{"compound": "SrPbTi₂O₆", "space_group": "Pmm2", "system": "N substituting for O (NO) (site 4 of 4), N doping level: 16.7%", "method": "DFT (PBE)", "remark": "doubtful", "calculated gap between filled and empty levels [eV]": 0.185}
{"compound": "TiSiGe", "space_group": "P2/c", "system": "neutral vacant Si site (VSi), 24 atoms per supercell, pure elements as reference", "method": "DFT (r2SCAN)", "remark": "doubtful: it includes the strain energy of another functional's geometry", "formation energy [eV]": 1.91}
{"compound": "NiPdGe₂", "space_group": "Pmn2₁", "system": "(100) surface, 3.5-Å-thick slab", "method": "DFT (r2SCAN)", "mean distance to the nearest neighbour [Å]": 2.442, "distance between the film's outermost nuclei [Å]": 2.642, "shortest distance between two atoms [Å]": 2.442}
{"compound": "ZrTiGeSi₃", "space_group": "C2", "method": "DFT (r2SCAN)", "lattice constant a [Å]": 4.997, "lattice constant b [Å]": 8.583, "lattice constant c [Å]": 5.072, "density [g/cm³]": 5.191, "mean distance to the nearest neighbour [Å]": 2.618, "mean distance from Zr to its 10 nearest neighbours [Å]": 2.788}
{"compound": "MgInAlO₄", "space_group": "R3m", "system": "neutral interstitial Al (Alᵢ), 28 atoms per supercell, pure elements as reference", "method": "DFT (r2SCAN)", "formation energy [eV]": 4.32}
{"compound": "SiGe", "space_group": "P6₃/mmc", "system": "(0001) surface, H-terminated 12.8 Å slab", "method": "HSE06@PBE", "calculated band gap [eV]": 1.54, "experiment": "Si0.5Ge0.5 (alloy, amorphous): optical gap 1.43 eV (film, hydrogenated a-Si,Ge:H, about 50 at.% Ge, magnetron sputtered, Tauc plot)"}
{"compound": "SrCa3", "space_group": "Pm-3m", "method": "WC", "remark": "doubtful: it includes the strain energy of another functional's geometry", "energy of mixing from Ca and Sr in the Fm-3m structure [meV/atom]": 12.61}
{"compound": "W₄GaS₈", "space_group": "F4̄3m", "system": "(001) surface, 4.9-Å-thick slab", "method": "DFT (PBE)", "mean distance to the nearest neighbour [Å]": 2.345, "distance between the film's outermost nuclei [Å]": 2.963, "shortest distance between two atoms [Å]": 2.335}
{"compound": "HfOTe", "space_group": "P3m1", "method": "DFT (PBEsol)", "calculated band gap [eV]": 0.00}
{"compound": "InGaSbBi", "space_group": "R3m", "system": "(112̄0) surface, 9.1-Å-thick slab", "method": "DFT-LDA", "ionization potential [eV]": 4.40}
{"compound": "W", "system": "(110) slab, roughly 9 angstroms thick", "method": "DFT (PBEsol)", "work function [eV]": 4.89}
{"compound": "ZB GaAs", "method": "HSE03", "calculated band gap [eV]": 1.23, "experiment": "band gap 1.42 eV (zincblende, 300 K, spectroscopic ellipsometry)"}
{"compound": "In₅As₄Sb", "space_group": "I4̄m2", "method": "PET-MAD-S 1.6+D3(BJ) (machine-learned potential)", "volume [Å³/atom]": 29.2}
{"compound": "PdNiSi₂", "space_group": "Pmn2₁", "system": "(010) surface, 5.4-Å-thick slab", "method": "DFT (PBE)", "surface energy [J/m2]": 1.66}
{"compound": "NbSSe", "space_group": "P6̄m2", "system": "neutral vacant Nb site (VNb) (next to 6 Se), 24 atoms per supercell, pure elements as reference", "method": "DFT-LDA", "remark": "doubtful: it includes the strain energy of another functional's geometry", "formation energy [eV]": 4.45}
{"compound": "HfZrSe2Te2", "space_group": "P2/m", "system": "I substituting for Te, 1 in 8", "method": "DFT-LDA", "remark": "doubtful: it includes the strain energy of another functional's geometry", "substitution energy [eV]": -0.79}